Computed values

We ran PBE+D3 on the corundum-type In$_{2}$O$_{3}$ (0001) surface (R-3c) (4.9 Å film) and found that its calculated energy band gap is 1.15 eV. Measurements on bulk In2O3 (rhombohedral (corundum-type), from the matched diffraction card and hexagonal indexing, R-3c) find an optical gap of 3.08 eV (powder, UV-visible absorption). When the (0001) facet of Mg$_{3}$Au intermetallic (P6$_{3}$/mmc) (17.2 Å film) is calculated with PBE, the calculated energy band gap is 0.00 eV. We ran HSE06 on the Ge (111) surface (10.0 Å film, hydrogen-capped) and found that its calculated energy band gap is 1.02 eV. When potassium tin phosphide (KSn$_{3}$P$_{3}$) (Pnma) is calculated with PBE0@PBE, the calculated energy band gap is 2.19 eV. When indium sulfide (InS) (P6$_{3}$/mmc) is calculated with optB86b-vdW, the calculated energy band gap is 0.75 eV. Experimentally, InS (orthorhombic, Pnnm) has a band gap of 2.11 eV (single crystal, 10 K, optical absorption). We ran HSE06@PBE on indium gallium sulfide (InGaS$_{3}$) (R3c) and found that its calculated energy band gap is 1.27 eV. When InGaS3 (P61) is measured, the band gap is 2.73 eV (imaging spectroscopic ellipsometry). When the (11-20) surface of PtHg2GaPb2 (R-3m) (9.5 Å film) is calculated with PBEsol, the calculated energy band gap is 0.00 eV. We ran HSE06@PBE on NaBiSe2 (I41/amd) (remark: doubtful: the k-points may have missed a band edge, or a crossing of bands) and found that its calculated energy band gap is 0.90 eV. When Ga$_{2}$TeSe (P-3m1) is calculated with HSE06@PBE, the calculated energy band gap is 1.00 eV. As measured, GaTe0.5Se0.5 (alloy, monoclinic, C2/m) has a band gap of 1.8 eV (nanostructure, photoluminescence). When GeSb$_{2}$Se$_{4}$ (R3m) is calculated with LDA, the calculated energy band gap is 0.17 eV. We ran HSE06@PBE on aluminum gallium nitride (AlGa$_{3}$N$_{4}$) (P3m1) and found that its calculated energy band gap is 3.65 eV. Experiment gives Al0.25Ga0.75N (alloy) an optical gap of 4.2 eV (film, nanostructure, 10 K, approximate absorption edge, waveguide layer in GaN quantum dot heterostructure, photoluminescence excitation). When tantalum oxide (Ta$_{2}$O$_{5}$) (Pmmn) is calculated with PBE, the calculated energy band gap is 2.32 eV. In the lab, Ta2O5 (phase not stated) shows a band gap of 4.2 eV (300 K).